DFT results

Compound	Symmetry	Functional	Result	observed
ScSi3	Cmcm	r2SCAN meta-GGA	Drude plasma frequency 5.4 eV; ⟨v_F²⟩^(1/2) 0.78 ×10⁶ m/s; N_↑(E_F) + N_↓(E_F) 0.30 per eV per atom; total e–ph coupling constant 0.47; transport EPC parameter 0.54; phonon energy at 50% of the integrated transport EPC strength λ_tr 25 meV	-
LiCaSn	No. 187	r2SCAN meta-GGA	Drude plasma frequency 2.5 eV; ⟨v_F²⟩^(1/2) 0.44 ×10⁶ m/s; ω_log 13 meV; λ-weighted rms phonon frequency √⟨ω²⟩ 20 meV; electron-phonon coupling constant λ times mean square phonon energy 110 meV²; phonon energy at which the cumulative electron-phonon coupling λ(ω) reaches half its total 12 meV	-
Co₃SnGe₂	No. 191	PBEsol + SOC	ω_p (E ∥ a) 2.5 eV; ω_p (E ∥ c) 7.9 eV	-
Zr₂Nb₂Rh	No. 139	r2SCAN meta-GGA	Drude plasma frequency 4.6 eV; ⟨v_F²⟩^(1/2) 0.40 ×10⁶ m/s; N_↑(E_F) + N_↓(E_F) 0.96 per eV per atom; total e–ph coupling constant 0.70; transport EPC parameter 0.67; phonon energy at 50% of the integrated transport EPC strength λ_tr 18 meV	-
PrAl₂Si₂	No. 164	r2SCAN meta-GGA	Drude plasma frequency 4.5 eV; ⟨v_F²⟩^(1/2) 0.70 ×10⁶ m/s; N_↑(E_F) + N_↓(E_F) 0.34 per eV per atom; total e–ph coupling constant 0.30; transport EPC parameter 0.33; phonon energy at 50% of the integrated transport EPC strength λ_tr 19 meV	-
CaLaPt₂	No. 38	r2SCAN meta-GGA	Drude plasma frequency 4.0 eV; ⟨v_F²⟩^(1/2) 0.55 ×10⁶ m/s; ω_log 9.6 meV; λ-weighted rms phonon frequency √⟨ω²⟩ 12 meV; electron-phonon coupling constant λ times mean square phonon energy 37 meV²; phonon energy at which the cumulative electron-phonon coupling λ(ω) reaches half its total 9.7 meV	-
Pd₁₅P₂	No. 148	r2SCAN meta-GGA	Drude plasma frequency 3.0 eV; ⟨v_F²⟩^(1/2) 0.40 ×10⁶ m/s; N_↑(E_F) + N_↓(E_F) 0.33 per eV per atom; total e–ph coupling constant 0.15; transport EPC parameter 0.15; phonon energy at 50% of the integrated transport EPC strength λ_tr 11 meV	-
ErNi4B	P6/mmm	r2SCAN meta-GGA	Drude plasma frequency 3.7 eV; ⟨v_F²⟩^(1/2) 0.42 ×10⁶ m/s; ω_log 18 meV; λ-weighted rms phonon frequency √⟨ω²⟩ 26 meV; electron-phonon coupling constant λ times mean square phonon energy 160 meV²; phonon energy at which the cumulative electron-phonon coupling λ(ω) reaches half its total 17 meV	-
HfPdGa	No. 190	PBEsol + SOC	Drude plasma frequency 1.8 eV; ⟨v_F²⟩^(1/2) 0.23 ×10⁶ m/s; N_↑(E_F) + N_↓(E_F) 0.38 per eV per atom; total e–ph coupling constant 0.50; transport EPC parameter 0.60; phonon energy at 50% of the integrated transport EPC strength λ_tr 9.4 meV	-
CaPt5	P6/mmm	r2SCAN meta-GGA	Drude plasma frequency 5.1 eV; ⟨v_F²⟩^(1/2) 0.60 ×10⁶ m/s; N_↑(E_F) + N_↓(E_F) 0.50 per eV per atom; total e–ph coupling constant 0.36; transport EPC parameter 0.40; phonon energy at 50% of the integrated transport EPC strength λ_tr 9.6 meV	-
LiO2	Immm	r2SCAN meta-GGA	Drude plasma frequency 3.4 eV; ⟨v_F²⟩^(1/2) 0.35 ×10⁶ m/s; ω_log 20 meV; λ-weighted rms phonon frequency √⟨ω²⟩ 26 meV; electron-phonon coupling constant λ times mean square phonon energy 400 meV²; phonon energy at which the cumulative electron-phonon coupling λ(ω) reaches half its total 19 meV	-
LaPd₆Si₄	No. 187	r2SCAN meta-GGA	Drude plasma frequency 3.7 eV; ⟨v_F²⟩^(1/2) 0.47 ×10⁶ m/s; N_↑(E_F) + N_↓(E_F) 0.38 per eV per atom; total e–ph coupling constant 0.37; transport EPC parameter 0.38; phonon energy at 50% of the integrated transport EPC strength λ_tr 15 meV	-
Co₂PdTe₄	No. 227	r2SCAN meta-GGA	Drude plasma frequency 2.7 eV; ⟨v_F²⟩^(1/2) 0.40 ×10⁶ m/s; N_↑(E_F) + N_↓(E_F) 0.39 per eV per atom; total e–ph coupling constant 0.34; transport EPC parameter 0.33; phonon energy at 50% of the integrated transport EPC strength λ_tr 14 meV	-
SrLaAgSi₃	No. 69	r2SCAN meta-GGA	ω_p (E ∥ a) 3.1 eV; b-axis plasma energy 2.1 eV; ω_p (E ∥ c) 3.3 eV	-
Nb₃Ru₄Cu	No. 139	r2SCAN meta-GGA	Drude plasma frequency 2.8 eV; ⟨v_F²⟩^(1/2) 0.35 ×10⁶ m/s; ω_log 19 meV; λ-weighted rms phonon frequency √⟨ω²⟩ 21 meV; electron-phonon coupling constant λ times mean square phonon energy 220 meV²; phonon energy at which the cumulative electron-phonon coupling λ(ω) reaches half its total 19 meV	-
TiNiAs	Pnma	r2SCAN meta-GGA	ω_p (E ∥ a) 2.5 eV; b-axis plasma energy 1.8 eV; ω_p (E ∥ c) 2.1 eV	-
CaSb₂ (calcium diantimonide)	No. 11	PBEsol + SOC	Drude plasma frequency 4.4 eV; ⟨v_F²⟩^(1/2) 0.90 ×10⁶ m/s; N_↑(E_F) + N_↓(E_F) 0.25 per eV per atom; total e–ph coupling constant 0.45; transport EPC parameter 0.67; phonon energy at 50% of the integrated transport EPC strength λ_tr 9.0 meV	electron–phonon coupling constant 0.458 (monoclinic, single crystal, by McMillan's formula, specific heat and Tc)
Y₃NiPt₂Zn₃	No. 189	PBEsol + SOC	Drude plasma frequency 3.5 eV; ⟨v_F²⟩^(1/2) 0.34 ×10⁶ m/s; ω_log 12 meV; λ-weighted rms phonon frequency √⟨ω²⟩ 14 meV; electron-phonon coupling constant λ times mean square phonon energy 110 meV²; phonon energy at which the cumulative electron-phonon coupling λ(ω) reaches half its total 13 meV	-
La₆Sn₃O₂	No. 139	r2SCAN meta-GGA	Drude plasma frequency 2.2 eV; ⟨v_F²⟩^(1/2) 0.32 ×10⁶ m/s; N_↑(E_F) + N_↓(E_F) 0.52 per eV per atom; total e–ph coupling constant 0.39; transport EPC parameter 0.39; phonon energy at 50% of the integrated transport EPC strength λ_tr 12 meV	-
Sc5As4S	Immm	r2SCAN meta-GGA	Drude plasma frequency 3.5 eV; ⟨v_F²⟩^(1/2) 0.68 ×10⁶ m/s; N_↑(E_F) + N_↓(E_F) 0.20 per eV per atom; total e–ph coupling constant 0.16; transport EPC parameter 0.20; phonon energy at 50% of the integrated transport EPC strength λ_tr 28 meV	-
Sc₃Ge₂	No. 127	r2SCAN meta-GGA	Drude plasma frequency 3.1 eV; ⟨v_F²⟩^(1/2) 0.29 ×10⁶ m/s; ω_log 19 meV; λ-weighted rms phonon frequency √⟨ω²⟩ 21 meV; electron-phonon coupling constant λ times mean square phonon energy 220 meV²; phonon energy at which the cumulative electron-phonon coupling λ(ω) reaches half its total 20 meV	-
Pd₈In₂Se	No. 123	r2SCAN meta-GGA	ω_p (E ∥ a) 3.0 eV; ω_p (E ∥ c) 2.8 eV	-
La₁₂Ni₆Si	No. 204	r2SCAN meta-GGA	Drude plasma frequency 2.0 eV; ⟨v_F²⟩^(1/2) 0.20 ×10⁶ m/s; ω_log 5.4 meV; λ-weighted rms phonon frequency √⟨ω²⟩ 7.3 meV; electron-phonon coupling constant λ times mean square phonon energy 79 meV²; phonon energy at which the cumulative electron-phonon coupling λ(ω) reaches half its total 5.0 meV	-
LaOsSi₃	No. 107	r2SCAN meta-GGA	ω_p (E ∥ a) 3.6 eV; ω_p (E ∥ c) 5.0 eV	-
Ca₂Pt₃Si	No. 166	r2SCAN meta-GGA	Drude plasma frequency 5.0 eV; ⟨v_F²⟩^(1/2) 0.62 ×10⁶ m/s; ω_log 15 meV; λ-weighted rms phonon frequency √⟨ω²⟩ 19 meV; electron-phonon coupling constant λ times mean square phonon energy 180 meV²; phonon energy at which the cumulative electron-phonon coupling λ(ω) reaches half its total 15 meV	-
ZrTiN2	P4/mmm	r2SCAN meta-GGA	Drude plasma frequency 7.7 eV; ⟨v_F²⟩^(1/2) 0.78 ×10⁶ m/s; N_↑(E_F) + N_↓(E_F) 0.41 per eV per atom; total e–ph coupling constant 1.05; transport EPC parameter 1.44; phonon energy at 50% of the integrated transport EPC strength λ_tr 19 meV	-
LiCaPb	No. 187	r2SCAN meta-GGA	ω_p (E ∥ a) 2.6 eV; ω_p (E ∥ c) 2.6 eV	-
CaMnCoGe2	I-4m2	DFT (PBEsol)	majority-spin plasma energy 2.8 eV; majority-spin electronic density of states N_↑(E_F) 0.19 per eV per atom; majority-spin electron–phonon coupling constant λ 0.27; transport EPC parameter in the majority spin channel 0.27; ω_p for minority-spin electrons 1.4 eV; minority-spin electronic density of states N_↓(E_F) 0.22 per eV per atom	-
MnP-type platinum monogermanide	No. 62	r2SCAN meta-GGA	Drude plasma frequency 4.5 eV; ⟨v_F²⟩^(1/2) 0.74 ×10⁶ m/s; N_↑(E_F) + N_↓(E_F) 0.23 per eV per atom; total e–ph coupling constant 0.37; transport EPC parameter 0.39; phonon energy at 50% of the integrated transport EPC strength λ_tr 9.7 meV	-
TaSi₂ (tantalum disilicide)	No. 139	r2SCAN meta-GGA	ω_p (E ∥ a) 6.2 eV; ω_p (E ∥ c) 5.0 eV	TaSi2 (P6222): plasma energy 2.7 eV (optical), plasma energy 2.6 eV (Drude fit to optical constants)
Sc₃Mg₃PdPt₂	No. 189	PBEsol + SOC	ω_p (E ∥ a) 2.2 eV; ω_p (E ∥ c) 3.8 eV	-
TiSb₂ (titanium diantimonide)	No. 140	PBEsol + SOC	Drude plasma frequency 1.6 eV; ⟨v_F²⟩^(1/2) 0.33 ×10⁶ m/s; ω_log 16 meV; λ-weighted rms phonon frequency √⟨ω²⟩ 20 meV; electron-phonon coupling constant λ times mean square phonon energy 41 meV²; phonon energy at which the cumulative electron-phonon coupling λ(ω) reaches half its total 16 meV	-